1. Ga1 In1 S3 (space group R32): HSE06@PBE calculated band gap 0.98 eV [experimental value: Ga1 In1 S3 (P61): band gap = 2.73 eV (imaging spectroscopic ellipsometry)]
2. (1 1 1)-oriented Ag3 V1 surface (space group Pm$\bar{3}$m), film thickness 7.2 Å: DFT (LDA) density of electronic states g(E) within roughly 0.2 eV on either side of the Fermi level 0.982 states/eV per atom, electron spin polarization in an energy window around E$_{F}$ 73.68 %, maximum local spin moment 3.031 Bohr magnetons
3. cubic barium fluoride: HSE06@PBE calculated band gap 8.67 eV [experimental value: band gap = 10.6 eV]
4. Al4 Ni1 Rh1 Ru2 (space group Pmm2): DFT-r2SCAN density of electronic states g(E) within roughly 0.4 eV on either side of the Fermi level 0.272 states/eV per atom
5. germanium diselenide (GeSe$_{2}$) (space group I$\bar{4}$2d), (1 1 0) surface plane, film thickness 10.7 Å: DFT-HSE06 calculated smallest valence-to-conduction band gap at the same k-point 2.340 eV [experimental value: bulk GeSe2 (P21/c): band gap = 2.5 eV (crystalline)]
6. Bi1 Pd1 (space group P6$_{3}$/mmc), Sb$_{\mathrm{Bi}}$, doped with 12.5% antimony: vdW-DF-cx density of electronic states g(E) within roughly 0.4 eV on either side of the Fermi level 0.474 states/eV per atom
7. Bi1 Sb3 V6 (space group R3m): DFT (LDA) formation enthalpy -0.06 eV/atom
8. Hf1 S2 Se2 W1 (space group Pm): PBE+D3(BJ) mean atomic volume 20.2 Å3/atom
9. Al1 As12 Ga4 In7 (space group P1): PET-OMat-S (machine-learned potential) bulk modulus B 52 GPa
10. (0 1 0)-oriented ordered Hf$_{0.5}$Zr$_{0.5}$N surface (space group C2/m), film thickness 6.4 Å: DFT-PBEsol mean NN distance 2.143 Å, height difference between the highest and lowest nuclei in the film 4.645 Å, min. internuclear distance 2.101 Å
11. (1 0 1)-oriented Ce1 Fe2 Si2 surface (space group I4/mmm), film thickness 3.6 Å: DFT (LDA) (remark: doubtful) surface energy σ 2.42 J/m^2
12. Hf1 S1 Se1 (space group P3m1), two-dimensional (2D) nanosheet, thickness 1 layer: DFT (LDA) energy of cleavage 0.21 J/m^2
13. Co1 Ni3 Si8 (space group Pm$\bar{3}$m): SCAN (remark: doubtful) density of electronic states g(E) within roughly 0.4 eV on either side of the Fermi level 0.144 states/eV per atom
14. (11$\bar{2}$0)-oriented In1 Na1 S2 surface (space group R$\bar{3}$m), film thickness 5.7 Å: DFT-PBEsol calculated smallest valence-to-conduction band gap at the same k-point 1.449 eV
15. As1 Li2 P1 Zn2 (space group R3m): PET-OMat-S (machine-learned potential) lowest optical-branch frequency at the BZ center (negative for an imaginary mode) 83.92 cm-1
16. InBPSb (space group P3m1): PET-OMat-S+D3(BJ) (machine-learned potential) formation enthalpy 0.15 eV/atom